First-principles data

- Ag2I3 (space group R-3c): GGA-PBEsol mean atomic volume 30 Å3/atom
- AlInZn₃O₆ (space group R3m, #160), +1% equibiaxial strain in (0001): GGA-PBE mean atomic volume 12 Å3/atom
- Mo₂HfN₃ (space group P3̄m1, #164): r²SCAN mean atomic volume 11 Å3/atom
- lautite (CuAsS), +2% equibiaxial strain in (001): GGA-PBE mean atomic volume 20 Å3/atom [observed: unstrained CuAsS (Pnma): volume = 19.37 Å³/atom (diffraction)]